Simulation summary

VZnS<sub>3</sub> [C222<sub>1</sub>] | r²SCAN+rVV10 | calculated energy band gap: 0.73 eV
Ba<sub>2</sub>Sb<sub>2</sub>Te<sub>5</sub> [P2<sub>1</sub>/c] | DFT-r2SCAN | atomic volume: 38.5 A^3/atom
(0001) 1T-Sc<sub>2</sub>CCl<sub>2</sub> surface | r²SCAN+rVV10 | VBM depth below vacuum: 6.16 eV
Si4CN4 [Pna21] | DFT-r2SCAN | atomic volume: 10.6 A^3/atom
HfPdBi<sub>2</sub>O<sub>6</sub> [P1] | r²SCAN+rVV10 | D<sub>calc</sub>: 9.13 g/cm^3 | formation energy ΔE<sub>cp</sub> relative to the most competing phases: 85 meV per atom | atomization energy per atom: 5.21 eV atom⁻¹
(20-21) NiVSi surface [P-62m] | DFT-r2SCAN | surface energy σ: 2.48 J m-2
W<sub>2</sub>HfO<sub>6</sub> [P4<sub>2</sub>/mnm] | DFT-r2SCAN | ΔE<sub>f</sub>: -2.50 eV atom⁻¹
AlGaInMnTi<sub>4</sub> [Pmmm] | DFT-r2SCAN | net spin moment: 0.06 Bohr magnetons per atom
Fe<sub>2</sub>Lu<sub>3</sub>Si<sub>3</sub> [Cmcm] | DFT-r2SCAN | ΔE<sub>f</sub>: -0.65 eV atom⁻¹
VSbF8 [P-1] | r²SCAN+U (remark: the magnetic order is undecided) | net spin moment: 0.20 Bohr magnetons per atom
InLi<sub>4</sub>O<sub>2</sub> [Immm] | DFT-r2SCAN | net spin moment: 0.00 Bohr magnetons per atom
SnGe<sub>2</sub> [Imm2] | DFT-r2SCAN | D<sub>calc</sub>: 5.47 g/cm^3 | formation energy ΔE<sub>cp</sub> relative to the most competing phases: 38 meV per atom | atomization energy per atom: 3.64 eV atom⁻¹ | N(E<sub>F</sub>): 0.01 per eV per atom
Zr<sub>2</sub>Bi<sub>2</sub>O<sub>7</sub> [Fd-3m] | G₀W₀@HSE06 | min. E<sub>g</sub>^dir (G0W0, HSE06 start): 4.52 eV | minimum direct gap minus fundamental gap (G0W0 on HSE06): 0.01 eV [lab value: Zr2Bi2O7 (defect fluorite, Fm-3m): band gap = 2.27 eV (powder, UV-Vis-NIR diffuse reflectance)]
Mg7Zn2Fe21O39N [Cm] | DFT-r2SCAN | shear modulus: 74 GPa | tensile modulus: 194 GPa
C<sub>3</sub>Sb<sub>4</sub> [C2/m] | r²SCAN+rVV10 | atomic volume: 21.6 A^3/atom
Mn<sub>4</sub>SiB [P3m1] | DFT-r2SCAN | shear modulus: 46 GPa | tensile modulus: 122 GPa
In<sub>2</sub>TlCs<sub>2</sub> [I4/mmm] | r²SCAN+rVV10 | D<sub>calc</sub>: 5.93 g/cm^3 | formation energy ΔE<sub>cp</sub> relative to the most competing phases: -20 meV per atom | atomization energy per atom: 2.14 eV atom⁻¹
ScTm<sub>3</sub>S<sub>6</sub> [Ia-3] | DFT-r2SCAN | D<sub>calc</sub>: 5.24 g/cm^3 | formation energy ΔE<sub>cp</sub> relative to the most competing phases: 13 meV per atom
Cu2B2O5 [P-1] | r²SCAN+U | maximum local moment m<sub>max</sub>: 0.74 μ_B | magnetization: 0.00 T | energy by which FM order is favored over the best competing order: -12 meV per magnetic atom
(11-26) AlMn<sub>3</sub>Th<sub>2</sub> surface [R-3m] | DFT-r2SCAN | work function Φ: 3.45 eV
Pt<sub>2</sub>Ti [P2<sub>1</sub>/m] | DFT-r2SCAN | atomic volume: 15.2 A^3/atom
BaHgSnTe4 [Ama2] | r²SCAN+rVV10 | net spin moment: 0.00 Bohr magnetons per atom
Be<sub>3</sub>N<sub>2</sub> [Pmma] | DFT-r2SCAN | net spin moment: 0.00 Bohr magnetons per atom
Zr<sub>2</sub>Be<sub>3</sub>O<sub>7</sub> [P-42<sub>1</sub>m] | DFT-r2SCAN | ΔE<sub>f</sub>: -3.25 eV atom⁻¹
Cr2UO6 [P-31m] | DFT-r2SCAN | D<sub>calc</sub>: 7.29 g/cm^3 | formation energy ΔE<sub>cp</sub> relative to the most competing phases: -18 meV per atom | atomization energy per atom: 6.09 eV atom⁻¹ [lab value: Cr2UO6 (phase not stated): density = 7.31 g/cm³ (calculated from X-ray cell, powder X-ray diffraction)]
MoNb<sub>2</sub>Te<sub>4</sub> [P2<sub>1</sub>/m] | r²SCAN+rVV10 | D<sub>calc</sub>: 7.36 g/cm^3 | formation energy ΔE<sub>cp</sub> relative to the most competing phases: 171 meV per atom | atomization energy per atom: 4.52 eV atom⁻¹ | N(E<sub>F</sub>): 0.54 per eV per atom
Ti4Cr2AlSn [I-42d] | DFT-r2SCAN | shear modulus: 61 GPa | tensile modulus: 153 GPa
ZnNi<sub>2</sub>As<sub>2</sub> [Pnnm] | r²SCAN+rVV10 | atomic volume: 14.4 A^3/atom
BiCrBPTe6 [P21] | r²SCAN+rVV10 | atomic volume: 27.9 A^3/atom
MnTiSi<sub>4</sub> [F222] | DFT-r2SCAN | shear modulus: 111 GPa | tensile modulus: 261 GPa
MoTi<sub>2</sub>N<sub>4</sub> [C2/m] | DFT-r2SCAN | atomic volume: 9.9 A^3/atom
Mn<sub>2</sub>Na<sub>2</sub>S<sub>3</sub> [C2/c] | DFT-r2SCAN | D<sub>calc</sub>: 2.83 g/cm^3 | formation energy ΔE<sub>cp</sub> relative to the most competing phases: -22 meV per atom | atomization energy per atom: 3.74 eV atom⁻¹